- scheelite-type BaMoO4 [I41/a]: MS2 bulk elastic modulus 61 GPa [experimental value: bulk modulus 56 GPa (scheelite, high-pressure synchrotron powder X-ray diffraction)]